Simulation summary

compound & symmetry & system & theory & remark & result & expt. \\
\hline
Ag3SbSe2S2 & C2 & V on Sb's site, in the growth that favours it most & r2SCAN+rVV10 with HSE06 band edges & - & defect formation energy at the valence band maximum (q = +2) 1.03 eV; defect formation energy at the valence band maximum (q = +1) 0.62 eV; defect formation energy at the valence band maximum (q = 0) 0.39 eV; defect formation energy at the valence band maximum (q = -1) 2.00 eV & - \\
Ru3Sn7 & Im-3m & (110) facet, Sn termination above Ru and, on the other side, Ru termination above Sn & DFT-r2SCAN & - & mean specific surface energy 1.19 J/m²; mean direction-averaged surface stress (tensile positive) 0.9 N/m & - \\
Sc2Fe3Al & P63/mmc & (10-11) facet, Al termination above ScFe and, on the other side, ScFe termination above Sc & DFT-r2SCAN & - & mean specific surface energy 1.96 J/m²; mean direction-averaged surface stress (tensile positive) 1.1 N/m & - \\
Ga2Al4O9 & P-3c1 & (0001) facet, Ga termination above 3 O, from the bulk band edges & DFT-r2SCAN & - & IP 6.67 eV & - \\
TiBr2 & P-3m1 & (10-11) facet, Br termination above Ti, from the bulk band edges & DFT-HSE06 & - & conduction band minimum below the vacuum level 3.36 eV & - \\
Al0.938Mo0.062N & P63mc & random alloy & DFT-r2SCAN & - & formation energy from the elements -1.49 eV atom⁻¹ & - \\
PrPdZn & P-62m & dilute Mn solute & DFT-r2SCAN & it replaces Zn; with a chemical potential of -0.44 eV for the replaced atom & solution energy relative to the elemental solute 0.16 eV & - \\
Ti2PS2 & R-3m & - & r2SCAN+rVV10 & - & relaxation strain of the exfoliated layer 0.0 %; stacking period per layer in the parent crystal 8.63 Å; closest atomic contact between neighboring layers 3.52 Å & - \\
zinc-blende InP & F-43m & vacancy of In next to a vacancy of P & DFT-HSE06 & - & total spin moment for q = +1 1 Bohr magnetons; total spin moment for q = 0 0 Bohr magnetons; total spin moment for q = -2 0 Bohr magnetons & - \\
anorpiment (As2S3) & - & v_As× center, under As-rich conditions, 2i site with fractional coordinates 0.39, 0.36, 0.67 & r2SCAN+rVV10 & - & E_f 1.68 eV & - \\
Ti4Ta2C5 & C2/m & (10-1) facet, Ta termination above Ti4C5 & DFT-r2SCAN & - & Ta surface-atom displacement along the outward normal, referenced to the slab center -0.26 Å & - \\
Sc2CoAl4Ge2 & I4/mmm & (101) surface, ending in Al over Ge & DFT-r2SCAN & - & direction-averaged surface stress (tensile positive) 1.5 N/m & - \\
Ti3GaC & Cmcm & (001) surface, ending in TiGa over Ti and, on the other side, ending in Ti over C & DFT-r2SCAN & - & mean specific surface energy 2.28 J/m²; mean direction-averaged surface stress (tensile positive) 2.5 N/m & - \\
Ti4IrAg & P4/mmm & (100) facet, Ti2Ir termination above Ti2Ag & DFT-r2SCAN & - & E_vac − EF 3.66 eV & - \\
MgxZn1−xSiP2 (x = 0.625) & I-42d & random alloy & DFT-r2SCAN & - & average volume per atom 20.1 Å^3/atom & - \\
Ti2Cu & I4/mmm & - & DFT-r2SCAN & - & formation energy from the elements -0.12 eV atom⁻¹ & formation enthalpy = -24.6 kJ/mol (calorimetry) \\